Simulation summary

According to DFT-r2SCAN, Rh2(SO4)3 in R-3, No. 148 has a high-frequency dielectric constant ε_∞ of 4.29, an ionic part of the relative permittivity of 2.66, an optical index n of 2.07, a birefringence Δn of 0.015, an optical reflectivity at photon energies below E_g of 0.122 and an electronic polarizability volume of 26.4 Å³ per formula unit.
At the DFT-r2SCAN level, Ba2AgInO4 in P4/mmm, No. 123 shows a high-frequency dielectric constant ε_∞ of 4.45, an ionic part of the relative permittivity of 15.2, an optical index n of 2.11, a birefringence Δn of 0.093, an optical reflectivity at photon energies below E_g of 0.127 and an electronic polarizability volume of 19.0 Å³ per formula unit.
According to DFT-r2SCAN, LaZr3F15 in R3m, No. 160 has a high-frequency dielectric constant ε_∞ of 2.44, an optical index n of 1.56, a birefringence Δn of 0.002, an optical reflectivity at photon energies below E_g of 0.048, an electronic polarizability volume of 21.4 Å³ per formula unit and a highest polar longitudinal optical phonon frequency of 659 cm^-1.
According to DFT-HSE06, LiFeSiO4 in Pc, No. 7 has a high-frequency dielectric constant ε_∞ of 2.98, an optical index n of 1.73, a birefringence Δn of 0.180, an optical reflectivity at photon energies below E_g of 0.071 and an electronic polarizability volume of 7.87 Å³ per formula unit.
At the DFT-HSE06 level, CuC2S2O6F6 in P-1, No. 2 shows a high-frequency dielectric constant ε_∞ of 2.29, an optical index n of 1.51, a birefringence Δn of 0.064, an optical reflectivity at photon energies below E_g of 0.042 and an electronic polarizability volume of 14.9 Å³ per formula unit.
According to r2SCAN+U and HSE06, Sr3CrSn2O9 in C2/m, No. 12 (remark: has imaginary modes) has a high-frequency dielectric constant ε_∞ of 4.36, an optical index n of 2.09, a birefringence Δn of 0.097, an optical reflectivity at photon energies below E_g of 0.124, an electronic polarizability volume of 23.9 Å³ per formula unit and a highest polar longitudinal optical phonon frequency of 842 cm^-1.
At the DFT-HSE06 level, AlTiO3 in P1, No. 1 shows a high-frequency dielectric constant ε_∞ of 4.49, an optical index n of 2.12, a birefringence Δn of 0.343, an optical reflectivity at photon energies below E_g of 0.129 and an electronic polarizability volume of 6.19 Å³ per formula unit.
According to DFT-HSE06, MgMn2F6 in P42/mnm, No. 136 has a high-frequency dielectric constant ε_∞ of 2.16, an optical index n of 1.47, a birefringence Δn of 0.025, an optical reflectivity at photon energies below E_g of 0.036 and an electronic polarizability volume of 7.40 Å³ per formula unit.
According to DFT-r2SCAN, Cd2B2O5 in P-1, No. 2 has a high-frequency dielectric constant ε_∞ of 3.23, an ionic part of the relative permittivity of 5.74, an optical index n of 1.80, a birefringence Δn of 0.108, an optical reflectivity at photon energies below E_g of 0.081 and an electronic polarizability volume of 10.7 Å³ per formula unit.
According to r2SCAN+U and HSE06, CaWF6 in R-3, No. 148 has a high-frequency dielectric constant ε_∞ of 2.06, an ionic part of the relative permittivity of 3.01, an optical index n of 1.43, a birefringence Δn of 0.014, an optical reflectivity at photon energies below E_g of 0.032 and an electronic polarizability volume of 8.23 Å³ per formula unit.
At the DFT-r2SCAN level, chalcopyrite BeSnP2 shows a high-frequency dielectric constant ε_∞ of 9.81, an ionic part of the relative permittivity of 1.95, an optical index n of 3.13, a birefringence Δn of 0.091, an optical reflectivity at photon energies below E_g of 0.266 and an electronic polarizability volume of 14.2 Å³ per formula unit.
At the DFT-r2SCAN level, SrZn2O3 in Immm, No. 71 shows a high-frequency dielectric constant ε_∞ of 4.14, an ionic part of the relative permittivity of 17.3, an optical index n of 2.04, a birefringence Δn of 0.041, an optical reflectivity at photon energies below E_g of 0.116 and an electronic polarizability volume of 9.02 Å³ per formula unit.
At the r2SCAN and r2SCAN+rVV10 level, Rb2NaTmCl6 in Fm-3m, No. 225 (remark: has imaginary modes) shows a high-frequency dielectric constant ε_∞ of 2.59, an optical index n of 1.61, a birefringence Δn of 0.000, an optical reflectivity at photon energies below E_g of 0.055, an electronic polarizability volume of 23.7 Å³ per formula unit and a highest polar longitudinal optical phonon frequency of 312 cm^-1.
At the DFT-HSE06 level, MnPd3O6 in Cmmm shows a high-frequency dielectric constant ε_∞ of 10.4, an optical index n of 3.23, a birefringence Δn of 0.144, an optical reflectivity at photon energies below E_g of 0.278 and an electronic polarizability volume of 20.2 Å³ per formula unit.
Experiment gives Sc2SiO5 (monoclinic C2/c) a refractive index of 1.86 (single crystal, greatest principal value). According to DFT-HSE06, Sc2SiO5 in I41/amd, No. 141 has a high-frequency dielectric constant ε_∞ of 3.26, an optical index n of 1.80, a birefringence Δn of 0.058, an optical reflectivity at photon energies below E_g of 0.082 and an electronic polarizability volume of 10.2 Å³ per formula unit.
At the DFT-HSE06 level, Cs2NaC6N9 in P63/m, No. 176 shows a high-frequency dielectric constant ε_∞ of 2.49, an optical index n of 1.58, a birefringence Δn of 0.326, an optical reflectivity at photon energies below E_g of 0.050 and an electronic polarizability volume of 24.8 Å³ per formula unit.
According to DFT-HSE06, Dy3Si2O6Cl5 in C2/m, No. 12 has a high-frequency dielectric constant ε_∞ of 2.94, an optical index n of 1.71, a birefringence Δn of 0.046, an optical reflectivity at photon energies below E_g of 0.069 and an electronic polarizability volume of 29.0 Å³ per formula unit.
As measured, RbCdCl3 (Pnma) has a refractive index of 1.694 (powder, at 589 nm, least principal value, grain immersion in white light). At the r2SCAN and r2SCAN+rVV10 level, RbCdCl3 in Pnma shows a high-frequency dielectric constant ε_∞ of 2.98, an ionic part of the relative permittivity of 3.60, an optical index n of 1.73, a birefringence Δn of 0.042, an optical reflectivity at photon energies below E_g of 0.071 and an electronic polarizability volume of 12.6 Å³ per formula unit.
At the DFT-HSE06 level, TlAgSe in Pnma, No. 62 shows a high-frequency dielectric constant ε_∞ of 12.1, an optical index n of 3.48, a birefringence Δn of 0.226, an optical reflectivity at photon energies below E_g of 0.306 and an electronic polarizability volume of 14.0 Å³ per formula unit.
According to r2SCAN and HSE06, AgMgF6 in P-1, No. 2 has a high-frequency dielectric constant ε_∞ of 3.31, an ionic part of the relative permittivity of 3.02, an optical index n of 1.82, a birefringence Δn of 0.247, an optical reflectivity at photon energies below E_g of 0.084 and an electronic polarizability volume of 10.3 Å³ per formula unit.
At the DFT-r2SCAN level, AgZn2GaS4 in I-42m, No. 121 shows a high-frequency dielectric constant ε_∞ of 5.85, an ionic part of the relative permittivity of 3.00, an optical index n of 2.42, a birefringence Δn of 0.019, an optical reflectivity at photon energies below E_g of 0.172 and an electronic polarizability volume of 24.2 Å³ per formula unit.
According to r2SCAN and r2SCAN+rVV10, Cu3TaTe3S in R3m has a high-frequency dielectric constant ε_∞ of 8.18, an ionic part of the relative permittivity of 0.28, an optical index n of 2.86, a birefringence Δn of 0.137, an optical reflectivity at photon energies below E_g of 0.232 and an electronic polarizability volume of 32.8 Å³ per formula unit.
At the DFT-HSE06 level, Co2GeF8 in P-1, No. 2 shows a high-frequency dielectric constant ε_∞ of 2.30, an optical index n of 1.52, a birefringence Δn of 0.019, an optical reflectivity at photon energies below E_g of 0.042 and an electronic polarizability volume of 9.16 Å³ per formula unit.
At the r2SCAN+U and HSE06 level, Ge2VO6 in C2/c, No. 15 shows a high-frequency dielectric constant ε_∞ of 3.76, an ionic part of the relative permittivity of 11.2, an optical index n of 1.94, a birefringence Δn of 0.089, an optical reflectivity at photon energies below E_g of 0.102 and an electronic polarizability volume of 13.0 Å³ per formula unit.
At the r2SCAN and HSE06 level, Na5GdMo4O16 in I41/a, No. 88 shows a high-frequency dielectric constant ε_∞ of 3.03, an ionic part of the relative permittivity of 4.61, an optical index n of 1.74, a birefringence Δn of 0.014, an optical reflectivity at photon energies below E_g of 0.073 and an electronic polarizability volume of 35.8 Å³ per formula unit.
At the DFT-r2SCAN level, BaMg3GeN4 in Cm, No. 8 shows a high-frequency dielectric constant ε_∞ of 5.58, an ionic part of the relative permittivity of 10.4, an optical index n of 2.36, a birefringence Δn of 0.052, an optical reflectivity at photon energies below E_g of 0.164 and an electronic polarizability volume of 17.7 Å³ per formula unit.
According to r2SCAN+U and HSE06, NiScGaO4 in Imma, No. 74 has a high-frequency dielectric constant ε_∞ of 3.99, an ionic part of the relative permittivity of 7.42, an optical index n of 2.00, a birefringence Δn of 0.038, an optical reflectivity at photon energies below E_g of 0.111 and an electronic polarizability volume of 9.02 Å³ per formula unit.
Experimentally, GaAs0.875P0.125 (alloy, F-43m) has a refractive index of 3.26 (polycrystal, at 2070 nm, 300 K, Se- or Te-doped, n~1e18 cm-3). Experimentally, GaP0.125As0.875 (alloy, F-43m) has an electronic permittivity of 10.46 (single crystal, 300 K, infrared optical measurement). At the DFT-r2SCAN level, Ga8As7P in F-43m, No. 216 shows a high-frequency dielectric constant ε_∞ of 11.3, an ionic part of the relative permittivity of 1.98, an optical index n of 3.36, a birefringence Δn of 0.000, an optical reflectivity at photon energies below E_g of 0.293 and an electronic polarizability volume of 66.3 Å³ per formula unit.
At the r2SCAN and r2SCAN+rVV10 level, Ag2GeTe3 in Cmc21, No. 36 shows a high-frequency dielectric constant ε_∞ of 13.6, an ionic part of the relative permittivity of 1.97, an optical index n of 3.69, a birefringence Δn of 0.399, an optical reflectivity at photon energies below E_g of 0.329 and an electronic polarizability volume of 35.6 Å³ per formula unit.
According to r2SCAN and r2SCAN+rVV10, CdZnSe2 in Pmn21 has a high-frequency dielectric constant ε_∞ of 6.39, an ionic part of the relative permittivity of 3.17, an optical index n of 2.53, a birefringence Δn of 0.026, an optical reflectivity at photon energies below E_g of 0.187 and an electronic polarizability volume of 15.5 Å³ per formula unit.
At the DFT-r2SCAN level, LiSrN in P42/mmc, No. 131 shows a high-frequency dielectric constant ε_∞ of 5.85, an ionic part of the relative permittivity of 6.56, an optical index n of 2.42, a birefringence Δn of 0.227, an optical reflectivity at photon energies below E_g of 0.172 and an electronic polarizability volume of 7.96 Å³ per formula unit.
Measurements on CsICl2 (R-3m) find a refractive index of 1.611 (at 589 nm, in the basal plane). At the r2SCAN and r2SCAN+rVV10 level, CsICl2 in R-3m, No. 166 shows a high-frequency dielectric constant ε_∞ of 3.36, an ionic part of the relative permittivity of 3.60, an optical index n of 1.83, a birefringence Δn of 0.474, an optical reflectivity at photon energies below E_g of 0.087 and an electronic polarizability volume of 14.4 Å³ per formula unit.